DFT results

Mg2RhAl3 (P63/mmc) by TASK -> mean density of states in a window of roughly ±0.4 eV centred on EF 0.342 states/eV per atom
Rb2GeSeTe (P21/m) by LDA -> theoretical Eg^dir 1.050 eV
Rb4HgP2 (R-3m) by PBEsol -> electron band mass 0.28 m0
alpha-PbO2 (Pbcn), uniaxial [100] strain of -0.5% by r²SCAN -> energy difference ΔE with respect to the unstrained lattice 0.098 meV/atom, axial stress under uniaxial loading (tensile positive) -0.447 GPa
InGaSSe (Cm), -2.25% (001) biaxial strain by r2SCAN+D3(BJ) -> mean atomic volume 24.0 Å³ per atom
2H-SiC by Tersoff (force field) -> lowest q = 0 optical phonon frequency ν_opt (minus sign if imaginary) 344.2 cm^-1
MnNiO2 (Cmmm), pressurized to 12 GPa by HSE06 -> largest single-site spin moment (m_max) 4.376 μ_B
Y6Ge3Se2S (C2/m), +0.75% (001) biaxial strain by r²SCAN -> mean atomic volume 24.9 Å³ per atom
LaY2In (P4/mmm) by HSE12s -> bulk modulus 38 GPa
TiS2 (Pbca) by r²SCAN -> mean atomic volume 17.3 Å³ per atom [experiment: TiS2 (C2/m): volume = 39.12 Å³/atom (diffraction)]
WNb2Al9 (Fmmm) by OFR2 -> mean density of states in a window of roughly ±0.4 eV centred on EF 0.331 states/eV per atom
NiSnF6 (R-3) by HSEsol -> mean atomic volume 13.2 Å³ per atom [experiment: volume = 13.18 Å³/atom (diffraction)]
TiSnS2Se2 (P-3m1), using the TiPtS2Se2 cell parameters by r2SCAN+D3(BJ) (remark: without LO-TO splitting) -> top zone-centre optical mode 349 cm^-1
ZrGeO4 (Cmmm), (001) in-plane biaxial strain of +3%, no out-of-plane cell relaxation by PBEsol (remark: doubtful) -> static k value 32.9
SiRu2O6 (P-31m) by HSEsol -> theoretical bandgap 0.00 eV
ordered PbGe0.5Sn0.5 (P3m1) by PBEsol (remark: without LO-TO splitting) -> top zone-centre optical mode 174 cm^-1
In3SbTe2 (Immm), pressurized to 1 GPa by vdW-DF2 -> mean density of states in a window of roughly ±0.2 eV centred on EF 0.386 states/eV per atom
MgAgScTe3 (Cm) by SCAN (remark: doubtful: it includes the strain energy of another functional's geometry) -> formation enthalpy -0.80 eV atom⁻¹
MgTaN2 (R-3m) by r²SCAN -> mean atomic volume 10.4 Å³ per atom
Cu3NbSeTe3 (R3m) by MS2 -> electron band mass 1.00 m0
TiSi3C4 (P3m1), uniaxial [1-100] strain of +2.4% by TASK -> theoretical Eg^dir 1.989 eV
AlAgZn (P-6m2) by WC -> mean atomic volume 16.1 Å³ per atom
ScRhPt2 (P4/mmm), using the ScRhAu2 cell parameters by TPSS -> mean density of states in a window of roughly ±0.2 eV centred on EF 0.944 states/eV per atom, mean Fermi velocity ⟨vF⟩ 3.880 10⁵ m/s
3R-MoSe2 (R3m), uniaxial [11-20] strain of -3% by LDA -> mean atomic volume 19.0 Å³ per atom
CsNa2RhCl6 (R-3), pressurized to 6 GPa by HSE06 -> theoretical Eg^dir 3.826 eV
Cd4Hg2STe5 (P3m1), (0001) in-plane biaxial strain of +2%, no out-of-plane cell relaxation by PBEsol -> lowest q = 0 optical phonon frequency ν_opt (minus sign if imaginary) 15.01 cm^-1
HgBe3S2Se2 (Pmm2) by PBEsol (remark: without LO-TO splitting) -> top zone-centre optical mode 594 cm^-1
BeZnTe2 (P-4m2), uniaxial [110] strain of -0.8% by PET-OMat-S (machine-learned potential) -> mean atomic volume 26.0 Å³ per atom
Cu3WAs2 (P-4m2) by r2SCAN+rVV10 -> formation enthalpy 0.11 eV atom⁻¹
MgBeGe2P4 (I-4), -1% biaxial strain in the (110) plane by MS0 -> theoretical bandgap 1.71 eV
SrIr2O6 (P-31m), [11-20]–[1-100] shear strain: +3.6% by BLYP -> mean density of states in a window of roughly ±0.2 eV centred on EF 0.872 states/eV per atom, near-EF spin polarization 1.97 %, largest single-site spin moment (m_max) 0.163 μ_B
VGeW (I4mm) by r2SCAN+rVV10 -> mean density of states in a window of roughly ±0.2 eV centred on EF 0.920 states/eV per atom, mean Fermi velocity ⟨vF⟩ 3.662 10⁵ m/s